{"compound": "La2NCl", "space_group": "R-3m", "method": "MACE-MPA-0 (machine-learned potential)", "remark": "without LO-TO splitting", "top optical phonon [cm-1]": 279}
{"compound": "CuNb2Sb3", "space_group": "P-4m2", "system": "+0.75% [001] uniaxial strain", "method": "r2SCAN", "mean transverse strain [%]": -0.212}
{"compound": "ScGa2AlN4", "space_group": "Pmm2", "system": "+3% [100] uniaxial strain", "method": "optB88-vdW", "computed band gap [eV]": 2.4}
{"compound": "bismuthinite (Bi2S3)", "space_group": "Pnma", "system": "-2.4% uniaxial strain along [001]", "method": "rVV10", "volume [Å³/atom]": 26, "observed": "unstrained Bi2S3 (Pnma): volume = 25.11 Å³/atom (diffraction)"}
{"compound": "Ir2RhNi", "space_group": "I-4m2", "method": "PET-OMat-S (machine-learned potential)", "energy of formation [eV/atom]": 0.0}
{"compound": "Sn2GeSi2", "space_group": "R-3m", "system": "(0001) biaxial strain, ε = -0.8%", "method": "LDA", "volume [Å³/atom]": 25}
{"compound": "Rh2Co3Ni", "space_group": "C2/m", "system": "under uniaxial strain of +2% in the [001] direction, other dimensions fixed", "method": "LDA", "density of states within about 0.2 eV of the Fermi level [states/eV per atom]": 1.504, "spin polarisation near the Fermi level [%]": -20.70, "largest spin moment on one atom [μB]": 1.744}
{"compound": "Ca3GaO", "space_group": "Pm-3m", "method": "r2SCAN", "volume [Å³/atom]": 22}
{"compound": "Ba2AgCuTe2F2", "space_group": "P-4m2", "system": "at 3 GPa", "method": "r2SCAN", "remark": "without LO-TO splitting", "top optical phonon [cm-1]": 260}
{"compound": "NaInW2O8", "space_group": "P-3m1", "method": "HSE06", "computed smallest direct gap [eV]": 6.279}
{"compound": "Ba2Zn4Bi3P", "space_group": "C222", "system": "+3% (001) biaxial strain, out-of-plane dimension fixed", "method": "PBEsol", "mean in-plane stress, positive in tension [GPa]": 3.067}
{"compound": "LiAgGa2S4", "space_group": "I-42m", "method": "r2SCAN", "remark": "doubtful", "hole mass (harmonic mean over directions) [m_e]": 0.969}
{"compound": "BaPdTe", "space_group": "F-43m", "method": "r2SCAN", "density [g/cm³]": 6.770, "mean distance to the nearest neighbour [Å]": 3.093, "lattice constant a [Å]": 7.142, "mean distance from the Ba site to its 4 nearest neighbours [Å]": 3.093}
{"compound": "TaV2Mo3", "space_group": "Cmmm", "method": "PBEsol", "bulk modulus [GPa]": 242}
{"compound": "SrPb5Te6", "space_group": "C2/m", "method": "LDA", "computed band gap [eV]": 1.0}
{"compound": "β-HgS", "space_group": "F-43m", "method": "PBEsol", "volume [Å³/atom]": 26, "observed": "volume = 25.05 Å³/atom (diffraction)"}